compound  space group  case  functional  result  measured
ZrTiO4  P2/c  -  DFT (PBE)  formation enthalpy -3.2 eV/atom  ZrTiO4 (Pbcn): formation enthalpy = -2024.1 kJ/mol, or -3.4964 eV/atom (298 K)
Fe₂GaMoO₆  R3  -  r2SCAN+U  magnetic moment per atom 0.3 Bohr magnetons per atom  -
Y6CoTe2  P-62m  -  DFT (PBE)  magnetic moment per atom 0.0 Bohr magnetons per atom  -
UTa4N4  I4/m  -  DFT (r2SCAN)  bulk modulus B0 262 GPa  -
dittmarite-type KNiPO₄·H₂O  -  -  DFT (r2SCAN)  magnetic moment per atom 0.0 Bohr magnetons per atom  -
CrO₂ (chromium dioxide)  I-42d  -  r2SCAN+U  D_calc 2.78 g/cm^3; density of states at the Fermi level 0.06 per eV per atom  CrO2 (rutile, P42/mnm): density = 4.89 g/cm³ (X-ray density)
Tl₂HgSb₂Te₅  R3m  -  r2SCAN+rVV10  bulk modulus B0 35 GPa  -
MnPt(CN)₃  P-1  -  DFT (r2SCAN)  volume 14 Å^3/atom  -
KLa₂Cu₂As₃  P6₃/mmc  -  DFT (r2SCAN)  D_calc 5.55 g/cm^3; atomisation energy per atom 4.16 eV/atom  -
Sc₂MgIn  Fm-3m  -  DFT (r2SCAN)  formation enthalpy -0.4 eV/atom  -
GdMnSi  P4/nmm  -  DFT (PBE)  volume 19 Å^3/atom  -
ThICl₃  I2₁2₁2₁  -  hybrid DFT (HSE06)  calculated VBM–CBM gap 3.9 eV  -
LiAlS₂ (lithium aluminum disulfide)  I-42d  -  DFT (r2SCAN)  calculated volume deformation potential aV of the bandgap 2.22 eV; pressure derivative of the band gap -45.1 meV per GPa; calculated change in the minimum direct gap per unit volumetric strain 2.22 eV  -
CuSeO₄·H₂O  P-1  -  DFT (r2SCAN)  volume 11 Å^3/atom  volume = 10.67 Å³/atom (diffraction)
CrSbO₄ (chromium antimonate)  Cmmm  start: HSE06  spin-polarised G0W0@HSE06  energy of the lowest unoccupied d state relative to the CBM (G0W0 on HSE06) 0.08 eV  -
RbKLi₂O₂  P4/nmm  -  DFT (r2SCAN)  formation enthalpy -1.5 eV/atom  -
CoF₄ (cobalt tetrafluoride)  Fdd2  -  r2SCAN+U  formation enthalpy -1.6 eV/atom  -
Na2Co2Si2O7  C2  -  DFT (r2SCAN)  formation enthalpy -2.2 eV/atom  -
TiCrP  Pnma  spin polarization neglected  DFT (r2SCAN)  volume 13 Å^3/atom  TiCrP (P-62m): volume = 12.96 Å³/atom (diffraction)
Li₂FeVO₄  C222₁  -  DFT (r2SCAN)  volume 9 Å^3/atom  -
LiMnPO4·6H2O  R3  -  r2SCAN+U+rVV10  volume 8 Å^3/atom  -
IrCuB  Fddd  -  DFT (r2SCAN)  formation enthalpy -0.2 eV/atom  -
ScInF6  R-3  -  DFT (r2SCAN)  formation enthalpy -3.5 eV/atom  -
SrPtCd2  Cmcm  -  DFT (r2SCAN)  D_calc 8.77 g/cm^3; energy relative to the most stable decomposition products -18 meV/atom; atomisation energy per atom 3.01 eV/atom; density of states at the Fermi level 0.50 per eV per atom  -